* Hf2GeSiO8 (space group Imm2): SevenNet-l3i5 (machine-learned potential) (remark: without LO-TO splitting) top zone-centre optical mode 834 cm-1
* TaNb7C4N4 (space group C2): MACE-MPA-0 (machine-learned potential) (remark: without LO-TO splitting) top zone-centre optical mode 559 cm-1
* NiAs-type chromium antimonide, external pressure of 5 GPa: MACE-MPA-0 (machine-learned potential) (remark: without LO-TO splitting) top zone-centre optical mode 229 cm-1
* NbTaO₅ (space group Pmc2₁), ε_biax = -1.2% in the (010) plane: DFT-PBEsol (remark: without LO-TO splitting) top zone-centre optical mode 998 cm-1
* GeSi7 (space group Pm), +2.4% uniaxial strain along [001]: DFT-PBEsol (remark: without LO-TO splitting) top zone-centre optical mode 493 cm-1
* PbI2, sheet: CHGNet 0.3.0 (machine-learned potential) (remark: without LO-TO splitting) top zone-centre optical mode 66 cm-1
* AgZnPt₂ (space group P4/mmm), ε_biax = -3% in the (001) plane: DFT-PBEsol (remark: without LO-TO splitting) top zone-centre optical mode 210 cm-1
* Ca2H3AsO6 (space group P-62m): DFT-r2SCAN (remark: without LO-TO splitting) top zone-centre optical mode 3865 cm-1
* YCuTe2 (space group P3m1), -1.2% biaxial strain in the (10-10) plane: DFT-PBEsol (remark: without LO-TO splitting) top zone-centre optical mode 187 cm-1
* ZrHfSrBaO₆ (space group Pmmm): DFT-PBE (remark: without LO-TO splitting) top zone-centre optical mode 777 cm-1
* GaB₂AsSb₂ (space group P3m1): MACE-MPA-0 (machine-learned potential) (remark: doubtful: it relaxed to a cell whose proportions differ from the given one's by over 8%; without LO-TO splitting) top zone-centre optical mode 454 cm-1
* MnAgSrAs₂ (space group I4̄m2): SevenNet-0 (machine-learned potential) (remark: without LO-TO splitting) top zone-centre optical mode 164 cm-1
* beta-silicon nitride (space group P6₃/m): DFT-PBEsol (remark: without LO-TO splitting) top zone-centre optical mode 1043 cm-1; vs experiment: highest zone-centre phonon = 1047 cm⁻¹ (Raman)
* Sn₂ZrBa₃O₉ (space group P4/mmm), ε_biax = +1.2% in the (001) plane: DFT-PBE (remark: without LO-TO splitting) top zone-centre optical mode 699 cm-1
* tin monosulfide (SnS) (space group Pnma): DFT-PBEsol (remark: without LO-TO splitting) top zone-centre optical mode 276 cm-1
* SnGe₄Si (space group P3m1), ε_biax = -2.25% in the (112̄0) plane: DFT-r2SCAN (remark: without LO-TO splitting) top zone-centre optical mode 400 cm-1